First-principles data

* hexagonal HgScAu (P-62m, hexagonal): r2SCAN incompressibility 101 GPa
* trigonal Co2Ga2Se5 (P-3m1, trigonal), pressurized to 3 GPa: LDA spin polarisation near the Fermi level -19.51 %, largest atomic spin magnetic moment 0.495 μ_B
* Mo3Pt12Al (P4/mmm), on the lattice of Cr3Pt12Al: HISS net magnetization 0.4 μB per atom
* orthorhombic Zr3TiNb2Ge4 (Amm2, orthorhombic), +4.5% [001]/[010] shear strain: optB88-vdW electronic density of states near the Fermi level (within about 0.2 eV) 0.493 states/eV per atom
* orthorhombic BeMg3Se2Te2 (Pmm2, orthorhombic): PBEsol ΘD (elastic) 228.6 K
* tetragonal Sr3TiFe2O9 (P4/mmm, tetragonal): rSCAN electronic density of states near the Fermi level (within about 0.4 eV) 0.111 states/eV per atom, spin polarisation near the Fermi level 24.97 %, largest atomic spin magnetic moment 3.406 μ_B
* Nb4Ta3Mo2 (P-3m1), at 4 GPa: HSEsol+SOC calculated Eg 0.0 eV
* orthorhombic Y7Ni2TeSe (Imm2, orthorhombic), +1% axial strain along [001] at fixed cross-section: HSE06 calculated Eg 0.0 eV
* monoclinic CdBH5 (C2/c, monoclinic), (001) plane strained biaxially by -1%: r2SCAN directionally averaged hole effective mass (harmonic mean) 0.913 m_e
* trigonal La2SiBr2 (P-3m1, trigonal): PET-OMAD-S+D3(BJ) (machine-learned potential) volume 30 Å3/atom
* orthorhombic MgHgZn2Te4 (Aem2, orthorhombic): r2SCAN-L directionally averaged hole effective mass (harmonic mean) 0.263 m_e
* rhombohedral Nb4GaC2 (R-3m, rhombohedral): r2SCAN+rVV10 formation energy -0.6 eV/atom
* orthorhombic ScPtNiCu (Pmmm, orthorhombic): PET-OMat-S (machine-learned potential) volume 14 Å3/atom
* tetragonal Hf4ZrCo5 (P4/mmm, tetragonal): PET-OMat-S (machine-learned potential) incompressibility 139 GPa
* Pb2ZrSnO6 (Pmm2), -1% biaxial strain in the (001) plane: HSE06 CBM effective mass 0.35 m_e
* tetragonal Ag4WO5 (I4/m, tetragonal), (001) in-plane biaxial strain of +2%, no out-of-plane cell relaxation: GAM E_strained − E_unstrained 3.700 meV per atom, mean in-plane stress σ∥ (positive = tensile) 2.306 GPa
* ZrSe3 (Cmcm): GFN1-xTB (tight binding) volume 22 Å3/atom; vs experiment: ZrSe3 (P21/m): volume 23.89 Å³/atom (diffraction)
* tetragonal Ba2RuHgN (P4/mmm, tetragonal): LDA formation energy -0.5 eV/atom
* tetragonal CSe2 (P4_2/mnm, tetragonal), starting from the P41212 structure: optB88-vdW volume 30 Å3/atom
* monoclinic Cs2Rb2Au2PAs (Pm, monoclinic): r2SCAN directionally averaged hole effective mass (harmonic mean) 1.195 m_e
* zircon-type LuVO4, +0.5% axial strain in the [110] direction: DD-PBE0 calculated direct band gap 4.941 eV; vs experiment: unstrained LuVO4 (I41/amd): band gap 3.87 eV (luminescence excitation spectra)
* hexagonal MoZrN2 (P-6m2, hexagonal): PBEsol+DMFT calculated Eg 0.0 eV
* cubic Mn4CoIr7Al4 (P-43m, cubic): SevenNet-0 (machine-learned potential) incompressibility 229 GPa
* hexagonal Sc2Se (P6_3mc, hexagonal): r2SCAN formation energy -1.1 eV/atom